Simulation summary

## CdCo2B2O7 (R3c, no. 161)
PBE+U results
net spin moment: 0.17 μB/atom

## Ga4AlPAs4 (R3m, no. 160), -1% biaxial strain parallel to (0001)
DFT (PBEsol) results
mean atomic volume: 21.9 Å^3/atom

## farringtonite-type Co3P2O8
PBE+U results
mean atomic volume: 12.7 Å^3/atom
observed: volume 11.17 Å³/atom (diffraction)

## ZnTe (F-43m), +2% biaxial strain in the (001) plane
DFT (PBEsol) results
mean atomic volume: 28.3 Å^3/atom
observed: unstrained ZnTe (F-43m): volume 28.22 Å³/atom (diffraction)

## rock-salt ZnO (Fm-3m)
PBE+D3(BJ) results
average high-frequency dielectric constant: 5.402
observed: ZnO (P63mc): electronic permittivity 3.7

## Sr2Cu3InO7 (Pmmm, no. 47), +2% axial strain in the [001] direction
DFT (PBE) results
cell length a: 3.650 angstrom
cell parameter along the b axis: 3.873 angstrom
c-axis length: 11.78 angstrom
calculated density: 5.910 g/cm³
mean nearest-neighbor separation: 2.056 angstrom
d_min(In–first shell): 2.333 angstrom

## chalcopyrite CuInSe2 (I-42d)
DFT (PBEsol) results
mean atomic volume: 24.1 Å^3/atom
observed: volume 24.30 Å³/atom (293 K, diffraction)

## fluorite-type Al2Cu, at 20 GPa
PET-OMat-S (machine-learned potential) results
remark: without LO-TO splitting
highest Γ-point phonon frequency: 358 cm⁻¹

## GeSi5 (C2/m, no. 12), +3.6% biaxial strain parallel to (100)
Tersoff (force field) results
E_strained − E_unstrained: 27.60 meV/atom
average in-plane stress (tensile positive): 5.753 GPa

## PbSb (Fm-3m, no. 225)
DFT (PBE) results
remark: without LO-TO splitting
highest Γ-point phonon frequency: 71 cm⁻¹

## Cu2In2S3Se (C2), +1% uniaxial strain along [010]
DFT (PBE) results
remark: without LO-TO splitting
highest Γ-point phonon frequency: 290 cm⁻¹

## PdCl2 (C2/m)
r2SCAN+rVV10 results
remark: without LO-TO splitting
highest Γ-point phonon frequency: 323 cm⁻¹

## ScCu2InO4 (C2/m), -3% biaxial strain in the (001) plane, other dimensions held
GLLB-SC results
remark: doubtful
directional harmonic mean hole mass ⟨1/mh*⟩⁻¹: 2.607 m_e

## SnGeSi2O8 (Pm, no. 6), -0.75% biaxial strain parallel to (001)
DFT (PBE) results
calculated smallest direct gap: 2.471 eV

## CdVO3 (Cmcm, no. 63)
PBE0 results
net spin moment: 0.20 μB/atom
observed: CdVO3 (Pnma): net moment 0.2 μB/atom (roughly, at 2 K, by SQUID magnetometry, on a polycrystal)

## Ru3Ni5Ge2Si2 (P3m1, no. 156)
PET-OMat-S (machine-learned potential) results
elastic tensor component C44: 53.43 GPa
Poisson's ratio νH in the Hill approximation: 0.379
longitudinal acoustic velocity (polycrystalline average): 5.526 km/s
transverse sound velocity vt of the polycrystalline aggregate: 2.439 km/s
Debye temperature from elastic wave velocities: 355.5 K